[PBE+D4] rock-salt LaAs (Fm-3m), -1% biaxial strain in the (110) plane: computed band gap = 0.00 eV
[DFT (PBEsol)] Ga3InSb4 (R3m): density = 5.596 g/cm³, mean distance to the nearest neighbour = 2.666 Å, lattice constant a = 4.395 Å, lattice constant c = 43.16 Å, mean distance from the In site to its 4 nearest neighbours = 2.771 Å
[revPBE] GaBNSb (Pmm2): density of states within about 0.2 eV of the Fermi level = 0.194 states/eV per atom
[DFT (PBEsol)] PtCu5Sn6 (C2/m): energy of formation = -0.17 eV/atom
[PET-OMat-S (machine-learned potential)] orthorhombic barium dichloride (Pnma): volume = 30.8 Å³/atom; vs experiment: volume 29.24 Å³/atom (diffraction)
[r²SCAN+D4] AgAuO (Cmme), +2.4% uniaxial strain along [100]: mean electron mass = 0.52 m_e
[DFT (PBEsol)] SrPbSiGeO6 (Pmmm): computed band gap = 0.53 eV
[DFT (PBE)] TiTaO4 (I-4m2), -1.5% strain applied along the [100] axis: net moment = 0.13 μB/atom
[DFT (PBEsol)] TiV3Co4Si4 (Pm), +0.8% strain applied along the [100] axis: longest distance from Si to its first shell of neighbours = 2.580 Å, mean transverse strain = -0.229 %
[DFT (PBE)] Sr4AlVO8 (C2/m): shear modulus (Hill average) = 71.81 GPa, Young's modulus (Hill average) = 179.7 GPa
[DFT (PBE)] BiCuSeO (P4/nmm), at a pressure of 16 GPa: computed smallest direct gap = 0.920 eV
[DFT (PBE)] Cs2NiF6 (caesium hexafluoronickelate(IV)) (Fm-3m): static permittivity = 5.5
[DFT (PBEsol)] CdGeAs2 (cadmium germanium diarsenide) (Aem2): volume = 25.1 Å³/atom
[DFT (PBEsol)] TiTaCu2 (Pmmm), at the lattice parameters of TiTaAl2: density of states within about 0.2 eV of the Fermi level = 1.093 states/eV per atom, mean Fermi velocity = 3.646 10⁵ m/s, Drude plasma energy (mean over directions) = 5.725 eV, resistivity times mean free path, ρλ (mean over directions) = 6.894 10⁻¹⁶ Ω m²
[DFT (PBE)] Ga5ScN6 (Cm) (remark: doubtful: it includes the strain energy of another functional's geometry): energy of formation = -0.62 eV/atom
[DFT (PBE)] Cs2RbCl3 (I4/mmm): lowest optical phonon at the zone centre (negative if imaginary) = 27.82 cm⁻¹, mean electronic relative permittivity = 2.338